Computed values

r2SCAN+rVV10 run on Zn₂Sn₂AsP₃ (C2, monoclinic) finished: bulk modulus = 73 GPa
r2SCAN meta-GGA run on FeB-type NdPt (remark: 4f moments left out) finished: net magnetic moment = 0.0 μB/atom
r2SCAN+U run on Bi₁₆Ni₇TiO₄₈ (C2/m, monoclinic) finished: formation energy = -1.2 eV/atom
r2SCAN0 run on Lu8Y7CrO24 (P-3m1) finished: volume = 14 Å³/atom
r2SCAN+rVV10 run on tetraarsenic tetraselenide (P2₁/c, monoclinic) finished: formation energy = -0.1 eV/atom; vs experiment: formation enthalpy -154 kJ/mol (monoclinic, 298.15 K)
r2SCAN+U run on K2MnF6 (Fm-3m), neutral Mn vacancy finished: change of the net moment by a vacancy = 7 μB
r2SCAN+rVV10 run on Al₃AsTe₃(001) (Cm, monoclinic) (remark: from the mean of two faces 0.4 eV apart) finished: semilocal electron affinity = 4.19 eV, semilocal ionisation energy = 5.04 eV
r2SCAN+rVV10 run on LiYGa₄ (P6̄m2, hexagonal) finished: computed band gap = 0.0 eV
r2SCAN+rVV10 run on CuIn₃₁Sn₁₆Se₁₆ (P2, monoclinic) finished: volume = 32 Å³/atom
r2SCAN meta-GGA run on K₃Au₅Pb (Imma, orthorhombic) finished: formation energy = -0.4 eV/atom
r2SCAN meta-GGA run on SrIrP(221) (P2₁3, cubic) finished: surface energy = 1.2 J/m2
r2SCAN meta-GGA run on CaPd5Ge2 (Immm) finished: density = 8.61 g/cm³, energy above competing phases = 28 meV/atom, cohesive energy = 4.42 eV/atom, states at Fermi level = 0.40 per eV per atom
r2SCAN+rVV10 run on IrCuAl₂ (P4/mmm, tetragonal) finished: net magnetic moment = 0.0 μB/atom
band alignment (HSE06, as a correction to r2SCAN+rVV10) run on CaMn₂Bi₂(111̄) (P2₁/m, monoclinic) (remark: about 0.4 eV more on a face of like energy) finished: barrier for electrons from GaAs by HSE06 at the most stable face = 0.20 eV
HSE06 hybrid DFT run on BaPb(BO3)2 (R-3) finished: computed least direct gap = 4.23 eV, computed band gap with spin-orbit coupling = 3.71 eV, density = 5.63 g/cm³, energy above competing phases = -4 meV/atom
HSE06+D3 run on CuGa2AsSe2 (Cm) finished: net magnetic moment = 0.0 μB/atom
RPA, on RPBE's structures run on LaRhH (Cmcm), (010) surface, sites: 1 finished: adsorption energy of N in the RPA = -0.17 eV
r2SCAN+rVV10 run on NpH₃CPO₅ (P1̄, triclinic) finished: volume = 13 Å³/atom
r2SCAN meta-GGA run on chromium arsenide (F4̄3m, cubic) finished: density = 4.69 g/cm³, cohesive energy = 3.18 eV/atom, states at Fermi level = 0.383 per eV per atom; vs experiment: CrAs (B31 (MnP type), Pnma): density 6.81 g/cm³
the study of adsorption in BEEF-vdW (on RPBE's structures) run on HfZr₂C₃(101̄2) (P3̄m1, trigonal) finished: spread of the adsorption energy of H over BEEF-vdW's ensemble = 0.11 eV
r2SCAN meta-GGA run on Mg₂IrAl (F4̄3m, cubic) finished: formation energy = -0.4 eV/atom
HSE06+D3 run on LiGe₂N₃ (Cmc2₁, orthorhombic) finished: computed band gap = 4.6 eV; vs experiment: band gap 4.16 eV
r2SCAN meta-GGA run on Ta₃Si(101) (P4₂/n, tetragonal) finished: surface energy = 2.9 J/m2
r2SCAN meta-GGA run on Sc6Ni16Si7 (Fm-3m) finished: energy of the cheapest swap of two unlike atoms = 1.30 eV
r2SCAN meta-GGA run on chalcopyrite copper aluminum diselenide(102) finished: surface energy = 0.5 J/m2
the study of adsorption in BEEF-vdW (on RPBE's structures) run on ZrCuGe₂(112) (P4/nmm, tetragonal) finished: spread of the adsorption energy of OH over BEEF-vdW's ensemble = 0.19 eV, spread of the adsorption energy of Cl over BEEF-vdW's ensemble = 0.15 eV, spread of the adsorption energy of Cl less that of OH over BEEF-vdW's ensemble = 0.07 eV
r2SCAN+rVV10 run on wurtzite indium phosphide finished: volume = 25 Å³/atom; vs experiment: InP (F-43m): volume 25.41 Å³/atom (diffraction)
r2SCAN+rVV10 run on BaCaSb3 (Pnna), (001) surface finished: work function = 3.5 eV
HSE06 hybrid DFT run on GaPO4 (C2221) finished: computed least direct gap = 6.61 eV, computed band gap with spin-orbit coupling = 6.61 eV, density = 3.07 g/cm³, energy above competing phases = 5 meV/atom; vs experiment: density 3.26 g/cm³ (orthorhombic (pseudotetragonal), metastable modification, X-ray density); GaPO4 (P3121): band gap 7.1 eV
r2SCAN meta-GGA run on GdPt₂Zn₃ (P6/mmm, hexagonal), neutral missing Zn atom finished: change of the net moment by a vacancy = 0.03 μB
r2SCAN meta-GGA run on Tc3FeAl4 (Pmma), (102) surface finished: surface energy = 1.9 J/m2
r2SCAN+rVV10 run on CaCu₆Ge₂ (I4/mmm, tetragonal) finished: volume = 15 Å³/atom